First-principles data

Task: estimate the r2SCAN+rVV10 result for ScInS3 in Cmc21.
Answer: atomic volume 23.3 Å³ per atom

Q: What does r2SCAN meta-GGA give for orthorhombic FeMnNiS<sub>4</sub> in Imma, No. 74?
A: The atomic volume is 17.0 Å³ per atom.

Task: estimate the r2SCAN meta-GGA result for Li4TaNb3O12 in R3.
Answer: atomic volume 10.6 Å³ per atom

Task: estimate the r2SCAN meta-GGA result for monoclinic O<sub>4</sub>WZn<sub>2</sub> in C2/c, No. 15.
Answer: atomic volume 13.4 Å³ per atom

Task: estimate the r2SCAN meta-GGA result for orthorhombic Cu<sub>6</sub>In<sub>6</sub>Y in Immm, No. 71.
Answer: atomic volume 17.4 Å³ per atom

Q: What does r2SCAN meta-GGA give for cubic ZnZr in Pm-3m, No. 221?
A: The atomic volume is 18.4 Å³ per atom.
As measured, it has a volume of 18.56 Å³/atom (diffraction).

Task: estimate the DFT (PBEsol) result for cubic GaN<sub>4</sub>Nb<sub>3</sub> in Pm-3m, No. 221.
Answer: atomic volume 10.5 Å³ per atom

Task: estimate the r2SCAN+rVV10 result for chalcopyrite CaGeN<sub>2</sub>.
Answer: atomic volume 13.0 Å³ per atom